First-principles data

PBEsol, at 300 K with vibrations run on Tm2AgIn (space group #123) finished: PBEsol volume at 300 K including vibrational effects = 23.50 A^3/atom
r2SCAN+rVV10 run on LiBiCl4 (space group #2) finished: minimum optical phonon frequency at q = 0 = 35 cm-1, highest Γ-point phonon frequency including LO–TO splitting = 318 cm-1, mean polar phonon frequency = 69 cm-1
r2SCAN+rVV10 run on Tc2Al3 (space group #164) finished: D_calc = 5.61 g/cm^3, E_hull (compound itself excluded from the hull) = 348 meV per atom, E_coh per atom = 5.05 eV per atom, Fermi-level density of states = 0.78 per eV per atom [measured: density 6.022 g/cm³ (X-ray)]
DFT (r2SCAN) run on MgCdGeSe4 (space group #62) finished: ε(0) = 14
r2SCAN+rVV10 run on CsPdTe2 (space group C2/m), temperature: 300 finished: LTC in the direction of easiest heat flow at 300 K from the phonon Boltzmann equation at the r2SCAN level = 0.52 W/(m K), isotropic average of the lattice thermal conductivity tensor at 300 K without isotopic disorder (phonon Boltzmann equation, r2SCAN meta-GGA) = 0.39 W/(m K), Γ_4ph/Γ_total of heat-carrying phonons at 300 K (r2SCAN, BTE) = 14 %, Λ_50 at 300 K (phonon BTE, r2SCAN) = 9.2 nm
r2SCAN+D4 run on BiCdO2I (space group #63) finished: D_calc = 7.66 g/cm^3
r2SCAN+rVV10 run on RhAsS (space group #31) finished: average volume per atom = 17 A^3/atom
AMSET in r2SCAN with spin-orbit coupling run on CaAlTeBr3 (space group P3m1), temperature: 300, carriers: holes, doping: 19 finished: hole mobility at 300 K (AMSET) = 30 cm²/(V s), Seebeck coefficient calculated with AMSET at 300 K and a hole concentration of 10¹⁹ cm⁻³ = 264 uV/K
DFT (r2SCAN) run on Hf3Se2Br6 (space group P2/m) finished: spin polarization of the current (negative for minority spin) = 0.0 %, minimum plasma frequency over all directions = 0.27 eV, maximum plasma frequency (r2SCAN) = 3.73 eV, bulk resistivity times mean free path, ρ_0λ = 47.8 10⁻¹⁶ Ω m², ρ_0λ along the optimal transport axis = 17.2 10⁻¹⁶ Ω m², resistivity scaling figure of merit ρ_0 × λ (worst axis) = 927.1 10⁻¹⁶ Ω m²
a calculation of effective masses (r2SCAN on HSE06's structure, without spin-orbit coupling) run on double perovskite Ba2MgWO6 (space group Fm-3m) finished: hole effective mass in the lightest direction = 2.27 mₑ, m_h* along the heaviest direction = 2.27 mₑ, energy separation between the highest and second-highest valence bands at the VBM k-point = 0.00 eV, smallest vertical gap to the next band up among states near the conduction band edge = 0.77 eV, minimum splitting between the top two valence bands near the VBM = 0.00 eV
DFT (r2SCAN) run on NaMgPtH6 (space group #216) finished: average volume per atom = 9 A^3/atom
Boltzmann transport with scattering in proportion to the density of states (r2SCAN's bands fitted to HSE06's, with spin-orbit coupling) run on BeICl (space group C2/c), temperature: 300, bands: hse06, doping: 19 finished: Seebeck coefficient α at 300 K for 10¹⁹ cm⁻³ electron doping with relaxation time τ ∝ 1/DOS = -192 uV/K, Seebeck coefficient at 300 K and a hole concentration of 10¹⁹ cm⁻³ (scattering rate proportional to the DOS) = 241 uV/K
the Bethe-Salpeter equation (on r2SCAN's bands) run on KH (space group #225) finished: S_1 exciton binding energy (BSE) = 1.063 eV, energy offset ΔE of the lowest optically bright exciton from the lowest singlet state = 0.000 meV, total oscillator strength of the lowest bright exciton = 12.11 per nm³, ΔE_ST = 439.2 meV
r2SCAN+rVV10 run on Mg2Pd3CuBi3 (space group #156) finished: average volume per atom = 21 A^3/atom
DFT (r2SCAN) run on Ti2MoGa (space group #63) finished: heat of formation = -0.4 eV per atom
r2SCAN+rVV10 run on RbTaB6O12 (space group #167) finished: average volume per atom = 11 A^3/atom
DFT (r2SCAN) run on Fe2RhGe (space group F-43m) finished: spin polarisation P of the electric current = 79 %, minimum plasma frequency over all directions = 5.40 eV, maximum plasma frequency over all directions = 5.40 eV, bulk resistivity times mean free path, ρ_0λ = 10.6 10⁻¹⁶ Ω m², ρ_0λ along the optimal transport axis = 10.6 10⁻¹⁶ Ω m², resistivity scaling figure of merit ρ_0 × λ (worst axis) = 10.6 10⁻¹⁶ Ω m²
DFT (PBE) run on Ta2B2O7(C2O4) (space group #8) finished: ε(0) = 12
r2SCAN+rVV10 run on AlI3 (space group #14) finished: average volume per atom = 41 A^3/atom [measured: volume 41.17 Å³/atom (diffraction)]
r2SCAN+rVV10 run on RhTeCl (space group #12) finished: DOS effective mass of electrons m_de = 0.90 mₑ, minimum directional electron effective mass = 0.35 mₑ, heaviest principal electron mass = 0.79 mₑ, vertical energy gap from the conduction band edge to the next band up = 1.32 eV, hole density-of-states effective mass = 3.56 mₑ, hole effective mass in the lightest direction = 0.87 mₑ
HSE06, on the structure from r2SCAN run on Ca(SCN)2 (space group #6) finished: optical dielectric constant ε_∞ calculated with HSE06 = 3.19
DFT (r2SCAN) run on orthorhombic YCoO3 finished: heat of formation = -2.6 eV per atom
DFT (r2SCAN) run on LiBiPd2O4 (space group #129) finished: average volume per atom = 13 A^3/atom [measured: volume 13.00 Å³/atom (diffraction)]
DFT (r2SCAN) run on CaZn3Ga2 (space group #191) finished: D_calc = 5.75 g/cm^3, E_hull (compound itself excluded from the hull) = 129 meV per atom, E_coh per atom = 2.26 eV per atom, Fermi-level density of states = 0.26 per eV per atom